DFT results

DFT (r2SCAN) predicts that Li5ErO4 [P2/c] (remark: 4f moments left out) has a net magnetic moment μ of 0.00 Bohr magnetons per atom.

strained cells' stresses (r²SCAN) predicts that GaP [P4_2/mnm] (temperature: 300, bands: hse06, carriers: holes, doping: 19) has an AMSET input longitudinal modulus of 134 GPa.

DFT (r2SCAN) gives Hf4C3 [R-3m] a mass per unit volume of 12.53 g/cm^3, an energy above the convex hull of competing phases of 54 meV per atom, an E_coh of 7.88 eV per atom and a DOS at the Fermi level of 0.40 per eV per atom.

DFT (r2SCAN) predicts that Ca3Ta4Nb2O12 [Cmm2] has a ΔE_f of -2.91 eV per atom.

DFT (r2SCAN) predicts that NaZnSnSb [P2_12_12_1] (temperature: 300) has a largest eigenvalue of κ_lat (r2SCAN, phonon BTE, T = 300 K) of 1.38 W m-1 K-1, an average LTC at 300 K excluding isotope scattering, from r2SCAN Boltzmann transport calculations of 1.17 W m-1 K-1, a 4ph scattering rate Γ_4ph normalised by the total rate for heat-carrying modes at 300 K (BTE with r2SCAN force constants) of 10.1 %, a phonon mean-free-path at a normalised accumulated thermal conductivity of 0.5 at 300 K (Peierls–Boltzmann equation, r²SCAN) of 31.0 nm, a κ_L along a at 300 K (BTE, r2SCAN) of 1.14 W m-1 K-1 and a lattice thermal cond. κ_latt ∥ b (T = 300 K, r2SCAN, Boltzmann eq.) of 0.97 W m-1 K-1.

hybrid DFT (HSE06) gives Cd3Te2S [Cc] a theoretical electronic band gap of 1.49 eV.

DFT (r2SCAN) predicts that 3R-BN has a cell volume per atom of 9.3 A^3/atom. As measured, BN (F-43m) has a volume of 5.91 Å³/atom (diffraction).

PBEsol, with HSE06's band energies predicts that delafossite CuInO2 (carriers: holes) has a percentage of hole resistivity due to acoustic phonon scattering (rounded to the nearest 5%) of 10 % and a hole density-of-states effective mass (HSE06 bands) of 9.72 m₀.

DFT (r2SCAN) gives Si6As [Pnma] a mass per unit volume of 2.84 g/cm^3, an E_coh of 4.32 eV per atom and a DOS at the Fermi level of 0.326 per eV per atom.

DFT (r2SCAN) gives YPt3B [P4mm] a bulk resistivity at room temperature of 9.4 μΩ·cm.

DFT (r2SCAN) gives Rb2Si4O9 [P-1] a cell volume per atom of 18.8 A^3/atom.

isotropic Eliashberg theory in PBEsol predicts that Pd6PH3 [P4mm] has an isotropic Migdal–Eliashberg critical temperature of 0.4 K.

r²SCAN+U gives Mg2MnNb2O8 [C2/c] a ΔE_f of -2.93 eV per atom.

r²SCAN+rVV10 gives TlCuHfTe3 [P2_1/m] (temperature: 300) a largest eigenvalue of κ_lat (r2SCAN, phonon BTE, T = 300 K) of 0.86 W m-1 K-1, an average LTC at 300 K excluding isotope scattering, from r2SCAN Boltzmann transport calculations of 0.53 W m-1 K-1, a 4ph scattering rate Γ_4ph normalised by the total rate for heat-carrying modes at 300 K (BTE with r2SCAN force constants) of 28.1 %, a phonon mean-free-path at a normalised accumulated thermal conductivity of 0.5 at 300 K (Peierls–Boltzmann equation, r²SCAN) of 4.9 nm, a κ_L along a at 300 K (BTE, r2SCAN) of 0.27 W m-1 K-1 and a lattice thermal cond. κ_latt ∥ b (T = 300 K, r2SCAN, Boltzmann eq.) of 0.86 W m-1 K-1.

DFT (r2SCAN) gives the (110) surface of Re2OsAl2 [I4/mmm] an E_surf of 2.58 J m-2.

DFT (r2SCAN) gives the (10-10) surface of ReB3 [P63/mmc] an E_surf of 1.96 J m-2.